First-principles data

BaGeSb (space group No. 187) | DFT-PBEsol | average volume per atom 32 Å^3/atom
Mg₆SSe₂Te₃ (space group No. 6) | LDA (VWN) | calculated E_g 1.7 eV
Sc2SiGeSe6 (space group R3), -4.5% biaxial strain in the (0001) plane | DFT (LDA) | strain energy per atom 37.85 meV/atom | average of the two in-plane principal stresses (tension taken as positive) -6.166 GPa
NaICl₂ (space group No. 15), biaxially strained by +2% in the (001) plane | DFT-HSE06 (remark: without LO-TO splitting) | maximum zone-center phonon frequency (no LO-TO splitting) 270 cm^-1
Au₂Sr₂PAs (space group No. 187) | rMS-RPBEl | average volume per atom 25 Å^3/atom
NaTlSe2S (space group Cm) | RPA@r²SCAN | formation energy per atom -0.5 eV per atom
HfZr3S3Se5 (space group P3m1) | HSE06+D3(BJ) | bulk modulus 44 GPa
HfTe4 (space group P4/mcc) | DFT-HSE06 (remark: doubtful: it includes the strain energy of another functional's geometry) | formation energy per atom -0.6 eV per atom
ZnSrO₂ (space group No. 152) | vdW-DF-cx | average volume per atom 15 Å^3/atom [measured: ZnSrO2 (Pnma): volume = 13.90 Å³/atom (diffraction)]
ordered Hg₀.₅Zn₀.₅S (space group No. 156) | DFT-PBEsol | average volume per atom 22 Å^3/atom
In₂AlLaO₆ (space group No. 148) | GW (G₀W₀@r²SCAN) | calculated minimum direct band gap 4.448 eV
AlNbTi₆C₄ (space group No. 187) | DFT-PBEsol | bulk modulus 174 GPa
GaInZn₂Ag₄ (space group No. 65) | PET-OMat-S (machine-learned potential) (remark: without LO-TO splitting) | maximum zone-center phonon frequency (no LO-TO splitting) 156 cm^-1
Sr2RuH6 (space group Fm-3m), +3% biaxial strain in the (001) plane, other dimensions held | DFT-r2SCAN | strain energy per atom 8.595 meV/atom | average of the two in-plane principal stresses (tension taken as positive) 3.554 GPa
AgLaTe (space group No. 129) | WC | calculated E_g 0.0 eV
Ti₃S (space group No. 167) | DFT-PBEsol (remark: without LO-TO splitting) | maximum zone-center phonon frequency (no LO-TO splitting) 512 cm^-1
Rh₅W₃ (space group No. 38), at 1.5 gigapascals | DFT-HSE06 | average volume per atom 14 Å^3/atom
Ru7Al2 (space group P-3m1) | DFT-HSE06 | calculated E_g 0.0 eV
ZrTiAg2Cu2In2 (space group P-4m2), on the lattice of ZrTiPd2Cu2In2 | DFT-r2SCAN | phonon contribution to the basal-plane electrical resistivity at 300 K 21.94 μΩ·cm | ρ_ph(300 K) along c 20.49 μΩ·cm | e-ph coupling constant 0.322 | electron mean free path at 300 K 6.604 nm
Hf₂C (space group No. 164) | optB88-vdW | density of states N(E) averaged over approximately E_F ± 0.2 eV 0.646 states/eV per atom | mean carrier speed at the Fermi energy 3.451 10⁵ m/s
Nb2Ag (space group Fmmm), on the lattice of Nb2Cu | DFT-HSE06 | density of states N(E) averaged over approximately E_F ± 0.2 eV 0.515 states/eV per atom | mean carrier speed at the Fermi energy 5.940 10⁵ m/s
Zn2Ga3AlO8 (space group R-3m) | DFT-r2SCAN (remark: doubtful) | m_h* (harmonic average over directions) 1.808 m₀
B2 FeCo | RPA@PBEsol (remark: doubtful: it includes the strain energy of another functional's geometry) | formation energy per atom -0.1 eV per atom
Co2AlSi (space group Fm-3m), +1.6% biaxial strain in the (110) plane, other dimensions held | HISS | density of states N(E) averaged over approximately E_F ± 0.2 eV 0.193 states/eV per atom | DOS spin polarization near E_F 13.51 % | max. atomic spin moment m_s 1.003 μ_B | strain energy per atom 8.448 meV/atom | average of the two in-plane principal stresses (tension taken as positive) 7.671 GPa